Calculated properties

According to vdW-DF3-opt1, half-Heusler TaPtGa has a Voigt–Reuss–Hill shear modulus of 71.04 GPa, a Young's modulus (Voigt–Reuss–Hill average) of 189.4 GPa, a C11 of 250.9 GPa, a C12 of 157.6 GPa and a C44 of 94.17 GPa.
At the WC level, hexagonal HfPtAl (P6₃/mmc) shows a D(E) averaged from about 0.2 eV below to about 0.2 eV above EF of 0.765 states/eV per atom.
According to MACE-MPA-0 (machine-learned potential), cubic IrSn₂ (Fm3̄m) has a mean atomic volume of 22 Å^3/atom. In experiments on it, the volume is 21.22 Å³/atom (diffraction).
According to PET-MAD-S 1.6 (machine-learned potential), tetragonal In₄GeP₂S (I4̄2m) has a bulk elastic modulus of 57 GPa.
At the WC level, tetragonal ordered Sr₁.₅Ca₀.₅Zn (P4/mmm) shows a D(E) averaged from about 0.2 eV below to about 0.2 eV above EF of 0.701 states/eV per atom.
At the DFT-PBEsol level, tetragonal Ca₂PtSe (P4/mmm) (remark: without LO-TO splitting) shows a highest optical phonon frequency at Γ of 206 cm^-1.
At the HSE12 level, monoclinic ordered AgInSe₀.₅S₁.₅ (C2) (+1.5% (001) biaxial strain) shows a calculated minimum direct band gap of 1.710 eV, an elastic strain energy of 2.298 meV/atom and a mean in-plane stress σ∥ (positive = tensile) of 0.962 GPa.
According to DD-RSH-CAM, sphalerite zinc telluride (-1% (001) biaxial strain) has a calculated minimum direct band gap of 2.631 eV. Measurements on unstrained ZnTe (F-43m) find a band gap of 2.3 eV (300 K).